First-principles data

Crystal & Symmetry & Functional & Remark & Cell volume per atom [Å3/atom] & experiment \\
\hline
monoclinic SrCa₅S₆ & No. 12 & DFT-PBEsol & - & 23.1 & - \\
monoclinic TaNbMo₂C₄ & No. 8 & DFT-PBEsol & - & 10.7 & - \\
monoclinic K₂PtSe₂ & No. 12 & hybrid DFT (HSE06) & - & 27.4 & - \\
tetragonal SrPdTe & No. 109 & r²SCAN+rVV10 & - & 26.8 & - \\
cubic BaSrCrNbO₆ & No. 216 & r²SCAN-L & not the ground state & 12.7 & - \\
AlB2-type hafnium diboride & - & DFT (r2SCAN) & - & 9.9 & volume 9.90 Å³/atom (diffraction) \\
tetragonal Sc₅RuPd₄ & No. 123 & DFT-PBEsol & - & 17.1 & - \\
monoclinic La₂Yb₂Se₅S & No. 8 & DFT-PBEsol & - & 25.4 & - \\
monoclinic BaPt₂AsSb & No. 11 & DFT (r2SCAN) & - & 22.7 & - \\
tetragonal CuCd₂InS₄ & No. 121 & DFT (r2SCAN) & - & 23.3 & - \\
orthorhombic Ti₂Ni₂GeSi & No. 26 & DFT (r2SCAN) & - & 13.3 & - \\
monoclinic Y₅MoWS₁₂ & No. 5 & PET-OMat-S (machine-learned potential) & - & 22.9 & - \\
tetragonal Zr₃Ag₅ & No. 123 & DFT (r2SCAN) & - & 19.5 & - \\
monoclinic TiCu₅Au₄ & No. 12 & MACE-MPA-0 (machine-learned potential) & - & 14.9 & - \\
orthorhombic ordered Mg₀.₅Cd₀.₅S & No. 26 & r²SCAN+D3(BJ)-ATM & - & 23.7 & - \\
TaMo & P4mm & DFT-PBEsol & - & 16.3 & - \\
monoclinic MnB₃ & No. 12 & HSEsol & - & 7.3 & - \\
tetragonal Ti₄MoC₄ & No. 87 & PET-OMAD-S (machine-learned potential) & - & 10.9 & - \\
orthorhombic Ti₂CuAl₂ & No. 42 & PET-OMat-S (machine-learned potential) & - & 15.2 & - \\
SnPt3S2Se6 & Pm & HSE06+D3 & - & 22.3 & - \\
trigonal RbHgBiBr₆ & No. 149 & hybrid DFT (HSE06) & - & 40.2 & - \\
orthorhombic Ag₂CdSnS₄ & No. 31 & hybrid DFT (HSE06) & - & 24.8 & - \\
orthorhombic GaAlS₃ & No. 62 & hybrid DFT (HSE06) & - & 21.0 & - \\
monoclinic CaAuMgZnGa & No. 5 & DFT-PBEsol & - & 20.1 & - \\
monoclinic La₂Pd₂Pt₄Ga & No. 5 & DFT (r2SCAN) & - & 19.1 & - \\
monoclinic Ti₂Nb₃N₅ & No. 12 & DFT-PBEsol & - & 10.0 & - \\
orthorhombic TaTiCo₅Ru & No. 25 & SevenNet-0 (machine-learned potential) & - & 12.4 & - \\
tetragonal Ti₄Fe & No. 87 & PET-OMat-S (machine-learned potential) & - & 15.5 & - \\
monoclinic Mo₂Ru₃Co & No. 8 & DFT (r2SCAN) & - & 13.8 & - \\
CaYPTe & R3m & DFT (r2SCAN) & - & 27.4 & - \\
Au8CuGe2 & C2/m & DFT-PBEsol & - & 17.0 & - \\
rhombohedral InGa₃P₃As & No. 160 & DFT-PBEsol & - & 22.0 & - \\